Calculated properties

A (010) film of HfZrSi2 (about 11 Å thick (on the ordered crystal's own axes)) was studied in PBE, where its lattice parameter a equals 3.798 angstrom, its cell parameter along the b axis equals 6.958 angstrom, its average nearest-neighbor distance ⟨dNN⟩ equals 2.574 angstrom and its z_max − z_min of the atomic positions equals 9.513 angstrom.
A substitutional Rb impurity at the K site (8-fold site) in tetragonal K3NbO8 (space group I-42m, tetragonal) (1 in 12) was studied in r²SCAN, where its lattice parameter a equals 6.840 angstrom, its unit-cell edge length c equals 7.792 angstrom, its average distance from the dopant site to its 8 nearest neighbors equals 2.807 angstrom and its lattice volume change on a per-atom basis equals 1.332 %.
Within PBEsol, Al₄Cu₃Ni (space group No. 47) is found to have a lattice parameter a of 2.892 angstrom, a cell parameter along the b axis of 4.175 angstrom and a unit-cell edge length c of 8.321 angstrom.
FeCo (space group No. 221) was studied in PBEsol, where its lattice parameter a equals 2.798 angstrom, its mass per unit volume equals 8.705 g/cm3, its average nearest-neighbor distance ⟨dNN⟩ equals 2.423 angstrom and its min. internuclear distance equals 2.423 angstrom. When it is measured, a = 2.86 Å (wairauite) and the density is 8.2 g/cm³ (wairauite).
Ta incorporated on the W sublattice (Ta_W) (site 1 of 2) in ordered W₀.₇₅Mo₀.₂₅S₂ (space group No. 187) (11.1% Ta-doped) was studied in r2SCAN+D3(BJ), where its lattice parameter a equals 3.184 angstrom, its unit-cell edge length c equals 24.61 angstrom, its average distance from the dopant site to its 6 nearest neighbors equals 2.436 angstrom and its lattice volume change on a per-atom basis equals 0.390 %.
Within PBEsol, SnNiCu₂ (space group No. 59) is found to have a lattice parameter a of 4.273 angstrom, a cell parameter along the b axis of 5.232 angstrom, a unit-cell edge length c of 4.746 angstrom, a mass per unit volume of 9.531 g/cm3, an average nearest-neighbor distance ⟨dNN⟩ of 2.579 angstrom and a min. internuclear distance of 2.548 angstrom.
Within PBE, BaSi2 (space group I41/amd) is found to have a lattice parameter a of 4.679 angstrom, a unit-cell edge length c of 14.21 angstrom, a mass per unit volume of 4.131 g/cm3, an average nearest-neighbor distance ⟨dNN⟩ of 2.681 angstrom and a min. internuclear distance of 2.355 angstrom. When BaSi2 (orthorhombic BaSi2 type, Pnma) is measured, the density is 3.54 g/cm³.
Mn2NF (space group R-3m) was studied in PBE (remark: not the ground state), where its lattice parameter a equals 3.093 angstrom and its unit-cell edge length c equals 15.43 angstrom.
Within r2SCAN+D3(BJ), Sb incorporated on the Te sublattice (Sb_Te) (site 2 of 3) in ordered GaTe₀.₇₅Se₀.₂₅ (space group No. 156) (substitution level 1/12) is found to have a lattice parameter a of 4.016 angstrom, a unit-cell edge length c of 16.43 angstrom, an average distance from the dopant site to its 3 nearest neighbors of 2.580 angstrom and a lattice volume change on a per-atom basis of -1.311 %.
Within r²SCAN, La incorporated on the Y sublattice (La_Y) in yttrium hexaboride (YB₆) (space group No. 221) (substitution level 1/8) is found to have a lattice parameter a of 4.098 angstrom, an average distance from the dopant site to its 24 nearest neighbors of 3.019 angstrom and a lattice volume change on a per-atom basis of 0.593 %.
Within PBEsol, hexagonal close-packed rhenium is found to have a lattice parameter a of 2.751 angstrom and a unit-cell edge length c of 4.442 angstrom. Experimentally, it has a = 2.761, c = 4.458 Å (hcp, 293 K).
B incorporated on the Si sublattice (B_Si) (site 1 of 4) in Sn₂Si₄C₅Ge (space group No. 8) (substitution level 1/12) was studied in r²SCAN, where its lattice parameter a equals 12.62 angstrom, its cell parameter along the b axis equals 3.269 angstrom, its unit-cell edge length c equals 8.066 angstrom, its average distance from the dopant site to its 3 nearest neighbors equals 1.752 angstrom and its lattice volume change on a per-atom basis equals -2.254 %.
Within PBE, Al substituting for Si in willemite-II Si3N4 (space group I-43d) (1 in 12) is found to have a lattice parameter a of 6.521 angstrom, an average distance from the dopant site to its 4 nearest neighbors of 1.868 angstrom and a lattice volume change on a per-atom basis of 1.544 %.
arsenic(III) sulfide (As₂S₃) (space group No. 14) was studied in PBE+D3(BJ), where its lattice parameter a equals 4.040 angstrom, its cell parameter along the b axis equals 9.384 angstrom, its unit-cell edge length c equals 12.24 angstrom, its mass per unit volume equals 3.721 g/cm3, its average nearest-neighbor distance ⟨dNN⟩ equals 2.297 angstrom and its β (conventional cell) equals 108.8 degrees. When it is measured, a = 4.263, b = 9.606, c = 12.184 Å (monoclinic alpha (orpiment), 300 K, P21/c setting, synchrotron powder XRD, on the paper's own axes) and the density is 3.49 g/cm³ (auripigment (orpiment)).
Within PBEsol, Ce incorporated on the In sublattice (Ce_In) in corundum-type indium(III) oxide (space group No. 167) (substitution level 1/12) is found to have a lattice parameter a of 5.569 angstrom, a unit-cell edge length c of 14.64 angstrom, an average distance from the dopant site to its 6 nearest neighbors of 2.304 angstrom and a lattice volume change on a per-atom basis of 2.517 %.
Within PBEsol, GaLi₅N₂Te (space group No. 123) is found to have a lattice parameter a of 4.325 angstrom and a unit-cell edge length c of 7.425 angstrom.
Within PBEsol, ThCr2Si2-type Pd₂BaAs₂ is found to have a lattice parameter a of 4.454 angstrom, a unit-cell edge length c of 10.46 angstrom, a mass per unit volume of 8.007 g/cm3, an average nearest-neighbor distance ⟨dNN⟩ of 2.730 angstrom and a min. internuclear distance of 2.554 angstrom. Measurements on Pd2BaAs2 (I4/mmm) find a = 4.486, c = 10.315 Å (high-temperature form, ThCr2Si2 type).
Within r²SCAN, ordered Sn₀.₂Si₀.₈C (space group No. 156) is found to have a lattice parameter a of 3.176 angstrom and a unit-cell edge length c of 13.07 angstrom.
Within PBE, ordered AgAl₀.₅Ga₀.₅Te₂ (space group No. 82) is found to have a lattice parameter a of 6.442 angstrom and a unit-cell edge length c of 12.18 angstrom.
N incorporated on the C sublattice (N_C) (site 5 of 5) in Sn₆C₅Ge (space group No. 156) (substitution level 1/15) was studied in r2SCAN+rVV10, where its lattice parameter a equals 3.643 angstrom, its unit-cell edge length c equals 18.46 angstrom, its average distance from the dopant site to its 4 nearest neighbors equals 2.223 angstrom and its lattice volume change on a per-atom basis equals 0.272 %.
Within PBEsol, KRbSe₃ (space group No. 8) is found to have a lattice parameter a of 10.74 angstrom, a cell parameter along the b axis of 7.525 angstrom, a unit-cell edge length c of 7.570 angstrom, a mass per unit volume of 3.923 g/cm3, an average nearest-neighbor distance ⟨dNN⟩ of 2.784 angstrom and a β (conventional cell) of 90.43 degrees.
TiAlN2 (space group P3m1) was studied in PBEsol, where its lattice parameter a equals 3.156 angstrom, its unit-cell edge length c equals 5.225 angstrom, its mass per unit volume equals 3.790 g/cm3, its average nearest-neighbor distance ⟨dNN⟩ equals 1.920 angstrom and its min. internuclear distance equals 1.904 angstrom.
Within PBEsol, Cl substituting for S in a sheet of TiSTe (under +3% of biaxial strain in its plane, 1 in 12) is found to have a lattice parameter a of 3.626 angstrom, a z_max − z_min of the atomic positions of 3.090 angstrom, an average distance from the dopant site to its 3 nearest neighbors of 2.566 angstrom and a relative change in area per atom of 0.000 %.
Ge₃Si₂C (space group No. 8) was studied in PBEsol, where its lattice parameter a equals 12.18 angstrom, its cell parameter along the b axis equals 3.612 angstrom and its unit-cell edge length c equals 5.210 angstrom.